Compound  Space group  System  measured  Method  Remark  Static relative permittivity
Rb2CdF2Cl2  I4/mmm, no. 139  at 1.5 GPa  -  DFT-PBEsol  -  6.5
ordered Al0.5In0.5N  P-4m2, no. 115  -  -  DFT-PBEsol  doubtful  10.9
ringwoodite (dimagnesium silicate)  -  +3% equibiaxial strain in (110), other strain components zero  unstrained Mg2SiO4 (forsterite, Pnma): static permittivity 6.3 (at 1 MHz)  DFT-r2SCAN  -  8.7
Rb2BaThTe4  P2/m, no. 10  -  -  DFT-r2SCAN  -  11.4
grossite CA2  -  -  static permittivity 8.45 (powder, microwave dielectric measurement)  DFT-r2SCAN  -  8.7
Ti2Pt2GeSi  R3m, no. 160  -3% equibiaxial strain in (0001), other strain components zero  -  DFT-PBEsol  doubtful  22.2
RbH (rubidium hydride)  P6_3/mmc, no. 194  in the unit cell of CsH  -  DFT-r2SCAN  -  10.2
BiAlO2S  P4mm, no. 99  -  -  DFT-PBEsol  -  26.7
MgB2GeN4  I-42m, no. 121  -  -  DFT-r2SCAN  -  11.4
K3F2Br  Immm, no. 71  -  -  DFT-PBEsol  -  5.8
wurtzite boron monophosphide  -  uniaxially strained by -2.4% along [0001]  unstrained BP (zincblende, F-43m): static permittivity 11 (300 K)  SOGGA11  -  9.6
CdBe3SeTe3  R3m  at 2 GPa  -  DFT-r2SCAN  -  8.6